First-principles data

[r²SCAN] CuY2Ge4O12 [P-1, No. 2]: volume = 13.2 Å³ per atom
[r²SCAN] W3Ta4Ti [Pmmm, No. 47]: volume = 16.9 Å³ per atom
[r2SCAN+D4] rhombohedral Bi2Se3 [R-3m]: volume = 29.4 Å³ per atom; vs observed: volume 28.38 Å³/atom (diffraction)
[HSE] Ta2AlO6 [P42/mnm, No. 136]: volume = 10.7 Å³ per atom
[HSE] Cu2AlBS4 [I-4]: volume = 16.4 Å³ per atom
[r²SCAN] WBa3O6 [Fm-3m, No. 225]: volume = 17.4 Å³ per atom
[r²SCAN] AgSc3O [P4/mbm, No. 127], without spin polarization: volume = 16.9 Å³ per atom
[r²SCAN] CdMgLi2P2 [P-4m2, No. 115]: volume = 18.4 Å³ per atom
[r2SCAN+rVV10] ZnAs2 [I4122, No. 98]: volume = 21.1 Å³ per atom; vs observed: ZnAs2 (P21/c): volume 23.29 Å³/atom (diffraction)
[r²SCAN] PtAs [Cmc21, No. 36], without spin polarization: volume = 17.8 Å³ per atom
[r2SCAN+U] Fe2CuNa3O6 [C2/m, No. 12]: volume = 10.4 Å³ per atom
[GGA-PBEsol] Ga8Se [I4/mmm]: volume = 18.5 Å³ per atom
[r²SCAN] Gd2SiI2 [P-3m1, No. 164]: volume = 34.6 Å³ per atom
[HSE] cristobalite-type PON [I212121, No. 24]: volume = 12.7 Å³ per atom
[r2SCAN+rVV10] In3Rh2Dy3 [P-62m, No. 189]: volume = 22.2 Å³ per atom
[r²SCAN] Ru8Co [I4/mmm, No. 139]: volume = 13.3 Å³ per atom
[r²SCAN] WTi4C5 [I4/m, No. 87]: volume = 10.1 Å³ per atom
[r²SCAN] Zn2BaSb2 [Pnma, No. 62]: volume = 27.9 Å³ per atom
[r2SCAN+rVV10] ordered HgSe0.8S0.2 [P3m1, No. 156]: volume = 28.3 Å³ per atom
[r²SCAN] Mg3GeN3 [R-3]: volume = 13.3 Å³ per atom
[r²SCAN] ordered Hf0.5Zr4.5In [P4/mmm, No. 123]: volume = 22.7 Å³ per atom
[r²SCAN] hexagonal InNi3: volume = 12.7 Å³ per atom
[r²SCAN] Fe5Mn [Cmmm, No. 65]: volume = 12.3 Å³ per atom
[rev-vdW-DF2] 1T-HfTe2: volume = 29.9 Å³ per atom